1. monoclinic Rb6AlSb3 (P21/m, No. 11), (10-1) surface: r2SCAN meta-GGA adsorption energy of whole CH4 in r2SCAN -0.10 eV
2. triclinic Zr7N8 (P-1, No. 2), isolated F solute atom: DFT (PBEsol) heat of solution of F on N's site -1.85 eV, heat of solution of F on N's site at saturation 2.15 eV, change of volume by one atom of F on N's site 3.0 Å³
3. cubic SrTiO3 (Pm-3m, No. 221), spin polarisation off: r2SCAN meta-GGA volume 11.9 Å³ per atom; vs experiment: SrTiO3 (Pm-3m): volume = 11.85 Å³/atom (diffraction)
4. tetragonal SnMoO4 (I41md, No. 109), neutral missing oxygen atom (VO), O-rich chemical potentials: r2SCAN meta-GGA formation energy 4.48 eV
5. Fe2VSe3 (P21/m): r2SCAN meta-GGA bulk modulus 22 GPa
6. cubic ThP (Fm-3m, No. 225): DFT (PBEsol) bulk modulus 122 GPa; vs experiment: bulk modulus = 137 GPa (high-pressure X-ray diffraction)
7. alpha-PbO2-type MnF2: r2SCAN+U volume 12.9 Å³ per atom; vs experiment: MnF2 (P42/mnm): volume = 13.11 Å³/atom (diffraction)
8. cubic BaIrAs (P213, No. 198): r2SCAN+rVV10 density 9.06 g/cm³, energy above competing phases -25 meV/atom, cohesive energy 5.19 eV/atom, states at Fermi level 0.26 per eV per atom
9. Ho(OH)2Br (P21/m), (001) surface: r2SCAN+rVV10 (remark: 4f levels left out) semilocal electron affinity 2.69 eV, semilocal ionisation energy 7.06 eV
10. Ti3Te4 (C2/m): r2SCAN meta-GGA density 6.09 g/cm³, energy above competing phases -27 meV/atom, cohesive energy 4.17 eV/atom, states at Fermi level 0.63 per eV per atom
11. monoclinic SnGe2O6 (C2, No. 5): r2SCAN meta-GGA bulk modulus 32 GPa
12. Zr6PdZn (I4/mmm): r2SCAN meta-GGA volume 20.9 Å³ per atom
13. tetragonal MgZn3Te4 (I-42m, No. 121), (110) surface: r2SCAN+rVV10 semilocal electron affinity 3.56 eV, semilocal ionisation energy 5.57 eV
14. orthorhombic Hf3CuN (Cmcm, No. 63), (011) surface: r2SCAN meta-GGA work function 3.66 eV
15. tetragonal La5AgTe4 (I4/m, No. 87): r2SCAN meta-GGA volume 33.8 Å³ per atom
16. monoclinic NaBiO2 (C2/c, No. 15): HSE06 hybrid DFT volume 15.8 Å³ per atom; vs experiment: volume = 15.60 Å³/atom (diffraction)
17. Cd2TeSe (I-42d), (110) surface: r2SCAN meta-GGA surface energy 0.30 J/m²
18. tetragonal CaPt4In6 (I-42m, No. 121): r2SCAN meta-GGA volume 22.2 Å³ per atom
19. beta-PtO2: r2SCAN+rVV10 formation energy -0.67 eV per atom; vs experiment: PtO2 (phase not stated): formation enthalpy = -133.3 kJ/mol
20. Pt5Ga3 (Cmmm): r2SCAN meta-GGA formation energy -0.59 eV per atom
21. orthorhombic ZnGa2GeN4 (Pmn21, No. 31): DD-RSH-CAM computed band gap by DD-RSH-CAM 3.91 eV; vs experiment: ZnGa2GeN4 (alloy, P63mc): band gap = 3.02 eV
22. wurtz-stannite Li2CdSnS4: r2SCAN meta-GGA volume 22.8 Å³ per atom; vs experiment: volume = 22.48 Å³/atom (296 K, diffraction)
23. rhombohedral TiVO3 (R3c, No. 161), (11-20) surface: r2SCAN meta-GGA (remark: on (11−20), next to O and Ti) barrier to splitting adsorbed H2 in r2SCAN 0.70 eV, barrier to splitting gaseous H2 in r2SCAN 0.306 eV, transition-state energy for splitting H2 in r2SCAN 0.31 eV
24. monoclinic Fe3Co7 (C2/m, No. 12), isolated As solute atom: r2SCAN meta-GGA heat of solution of As 0.15 eV, heat of solution of As at saturation 0.57 eV, change of volume by one atom of As 2.8 Å³
25. tetragonal Ga2VO4 (P4122, No. 91): r2SCAN+U formation energy -2.19 eV per atom
26. fluorite-type HgF2: r2SCAN, for its lowest face surface energy 0.34 J/m², ionisation energy of the face 8.14 eV
27. BaPtGa (P213): r2SCAN meta-GGA density 8.23 g/cm³, energy above competing phases -93 meV/atom, cohesive energy 4.44 eV/atom, states at Fermi level 0.62 per eV per atom
28. Th5OsPt4 (I4/m): r2SCAN+rVV10 (remark: 73% if the elements aren't told apart) share of the equilibrium shape on its main form of face 46 %
29. trigonal CaGe4O9 (P321, No. 150), carriers: electrons: HSE06 with spin-orbit coupling where it matters, over all directions electron effective mass 0.39 electron masses
30. tetragonal TbMn4Al8 (I4/mmm, No. 139), (001) surface: r2SCAN meta-GGA work function 3.59 eV
31. cubic V6CoIr (Pm-3, No. 200), (321) surface: r2SCAN meta-GGA surface energy 3.14 J/m²
32. rhombohedral Zr3TaSe8 (R-3m, No. 166): r2SCAN meta-GGA density 5.71 g/cm³, energy above competing phases 35 meV/atom, cohesive energy 5.15 eV/atom, states at Fermi level 0.39 per eV per atom